DFT-r2SCAN gives NaAsCO in R3m a density of 1.801 g/cm³, a mean distance to the nearest neighbour of 1.762 Å, a lattice constant a of 5.043 Å and a mean distance from the As site to its first shell of neighbours of 1.756 Å. DFT-PBEsol predicts that rock-salt yttrium monosulfide in Fm-3m (+1% strain applied along the [110] axis) has a density of 4.925 g/cm³, a mean distance to the nearest neighbour of 2.729 Å, a shortest distance from S to its first shell of neighbours of 2.729 Å, a longest distance from S to its first shell of neighbours of 2.734 Å and a mean transverse strain of -0.384 %. As measured, unstrained YS (Fm-3m) has a density of 4.95 g/cm³. DFT-PBEsol predicts that cubic magnesium silicide in Fm-3m (+3% strain applied along the [001] axis) has a density of 1.974 g/cm³, a mean distance to the nearest neighbour of 2.758 Å, a shortest distance from Si to its first shell of neighbours of 2.758 Å, a longest distance from Si to its first shell of neighbours of 2.758 Å and a mean transverse strain of -0.477 %. When unstrained Mg2Si (Fm-3m) is measured, the density is 1.95 g/cm³. DFT-PBEsol predicts that fluorite cadmium(II) fluoride in Fm-3m ((001) biaxial strain, ε = -0.8%) has a density of 6.431 g/cm³, a mean distance to the nearest neighbour of 2.328 Å, a shortest distance from Cd to its first shell of neighbours of 2.328 Å, a longest distance from Cd to its first shell of neighbours of 2.328 Å and a strain normal to the (001) plane of 0.647 %. When unstrained CdF2 (Fm-3m) is measured, the density is 6.3 g/cm³ (298 K). DFT-PBEsol gives tetragonal ordered Na₀.₅Li₀.₅H in P4/mmm a density of 1.195 g/cm³, a mean distance to the nearest neighbour of 2.225 Å, a mean distance from Li to its 6 nearest neighbours of 2.230 Å and a mean distance from Na to its 6 nearest neighbours of 2.230 Å. DFT-PBEsol gives zinc-blende aluminum arsenide in F-43m ((110) biaxial strain, ε = -0.8%) a density of 3.746 g/cm³, a mean distance to the nearest neighbour of 2.444 Å, a shortest distance from Al to its first shell of neighbours of 2.444 Å, a longest distance from Al to its first shell of neighbours of 2.452 Å and a strain normal to the (110) plane of 0.521 %. As measured, unstrained AlAs (cubic, F-43m) has a density of 3.76 g/cm³ (300 K). DFT-PBEsol predicts that cubic ordered BeSe₀.₇₅S₀.₂₅ in P-43m has a density of 3.907 g/cm³, a mean distance to the nearest neighbour of 2.160 Å, a lattice constant a of 5.061 Å, a mean distance from Se to its 4 nearest neighbours of 2.213 Å and a mean distance from S to its 4 nearest neighbours of 2.129 Å. DFT-PBEsol gives zinc-blende ZnSe ((001) biaxial strain, ε = +1.5%) a density of 5.312 g/cm³, a mean distance to the nearest neighbour of 2.448 Å, a shortest distance from Se to its first shell of neighbours of 2.448 Å, a longest distance from Se to its first shell of neighbours of 2.448 Å and a strain normal to the (001) plane of -1.821 %. Measurements on unstrained ZnSe (cubic, F-43m) find a density of 5.266 g/cm³ (300 K). DFT-PBEsol predicts that tetragonal Mg₃STe₂ in I-4m2 has a density of 3.406 g/cm³, a mean distance to the nearest neighbour of 2.633 Å, a lattice constant a of 4.402 Å, a lattice constant c of 18.13 Å and a mean distance from the Mg site to its 4 nearest neighbours of 2.676 Å. DFT-PBEsol predicts that 6H-silicon carbide in P6₃mc (initial space group P63mc, form 2) has a density of 3.223 g/cm³, a mean distance to the nearest neighbour of 1.885 Å, a lattice constant a of 3.078 Å, a lattice constant c of 15.10 Å and a shortest distance from Si to another atom of 1.884 Å. In the lab, SiC (P63mc) shows a density of 3.2 g/cm³ (α (6H)) and a = 3.082, c = 15.112 Å (α). DFT-PBEsol predicts that tetragonal NbTi₂C₂N in I4mm has a density of 6.196 g/cm³, a mean distance to the nearest neighbour of 2.115 Å, a lattice constant a of 3.062 Å, a lattice constant c of 12.96 Å and a mean distance from the Nb site to its 6 nearest neighbours of 2.174 Å. DFT-PBEsol predicts that tetragonal ordered SrTe₀.₅S₀.₅ in P4/mmm has a density of 4.380 g/cm³, a mean distance to the nearest neighbour of 3.165 Å, a mean distance from S to its 6 nearest neighbours of 3.166 Å and a mean distance from Te to its 6 nearest neighbours of 3.166 Å. DFT-r2SCAN gives rhombohedral TaMoC₂ in R3m a density of 9.369 g/cm³, a mean distance to the nearest neighbour of 2.037 Å, a lattice constant a of 3.365 Å, a lattice constant c of 16.32 Å and a mean distance from the Ta site to its 4 nearest neighbours of 2.077 Å. DFT-PBEsol gives trigonal NbTiSi in P3m1 a density of 5.575 g/cm³, a mean distance to the nearest neighbour of 2.531 Å, a lattice constant a of 3.259 Å, a lattice constant c of 5.469 Å and a mean distance from the Si site to its 6 nearest neighbours of 2.532 Å. DFT-PBEsol gives epsilon-titanium dihydride in I4/mmm a density of 3.967 g/cm³, a mean distance to the nearest neighbour of 1.895 Å, a lattice constant a of 3.173 Å, a lattice constant c of 4.148 Å and a mean distance from the Ti site to its 8 nearest neighbours of 1.895 Å. Measurements on it find a density of 3.9 g/cm³ (tetragonal) and a = 4.44 Å (ε, face-centred tetragonal, face-centred tetragonal cell, cathodically formed hydride layer). DFT-PBEsol predicts that A15 IrV₃ has a density of 10.84 g/cm³, a mean distance to the nearest neighbour of 2.434 Å, a lattice constant a of 4.729 Å and a mean distance from the V site to its 14 nearest neighbours of 2.748 Å. In experiments on it, a = 4.786 Å (diffraction).